Simulation summary

hexagonal BP (P6$_3$mc), at 10 GPa
functional: DFT-LDA
volume: 11 Å³/atom
measured: BP (F-43m) at ambient pressure: volume = 11.77 Å³/atom (diffraction)

tetragonal ZrNbCN (P4/mmm), -0.5% uniaxial strain along [001]
functional: r2SCAN meta-GGA
remark: without LO-TO splitting
top optical phonon: 573 cm-1

monoclinic Na$_5$AgF$_6$ (P2/m)
functional: PET-MAD-S 1.6 (machine-learned potential)
energy of formation: -2.7 eV/atom

orthorhombic K$_2$TaNbO$_6$ (Amm2), -1.5% biaxial strain in the (001) plane
functional: DFT (PBEsol)
remark: without LO-TO splitting
top optical phonon: 895 cm-1

tetragonal EuTa$_2$O$_6$ (P4/mmm)
functional: DFT (PBE)
volume: 14 Å³/atom
measured: EuTa2O6 (Pmmm): volume = 13.02 Å³/atom (diffraction)

β-TaNO, -3% biaxial strain in the (001) plane
functional: DFT (PBE)
lattice constant a: 4.858 Å
lattice constant b: 4.914 Å
lattice constant c: 5.333 Å
density: 11.12 g/cm³
mean distance to the nearest neighbour: 1.994 Å
shortest distance from O to its first shell of neighbours: 1.975 Å
measured: TaNO (P21/c): a = 4.968, b = 5.037, c = 5.185 Å (powder, on the paper's own axes)

hexagonal Mg$_2$Ni (P6$_2$22), +1.2% biaxial strain in the (10-10) plane
functional: r2SCAN meta-GGA
calculated band gap: 0.0 eV

trigonal InGaSbAs (P3m1)
functional: PBE+D3(BJ)
energy of formation: -0.1 eV/atom

cubic Mn$_3$AlC (Pm-3m), no spin
functional: DFT (PBEsol)
lattice constant a: 3.738 Å
density: 6.481 g/cm³
mean distance to the nearest neighbour: 2.024 Å
measured: Mn3AlC (E2_1, Pm-3m): a = 3.872 Å

orthorhombic FeNi$_3$B$_2$ (Fmm2)
functional: PET-OMat-S (machine-learned potential)
lowest optical phonon at the zone centre (negative if imaginary): 99.40 cm⁻¹

CoAuIn4 (R-3m), -2.4% biaxial strain in the (10-10) plane
functional: DFT (PBE)
lattice constant a: 4.598 Å
lattice constant c: 21.97 Å
density: 9.088 g/cm³
mean distance to the nearest neighbour: 2.658 Å
shortest distance from In to its first shell of neighbours: 2.580 Å
longest distance from In to its first shell of neighbours: 3.226 Å

CuCo2O4 (Fd-3m)
functional: DFT (PBE)
volume: 10 Å³/atom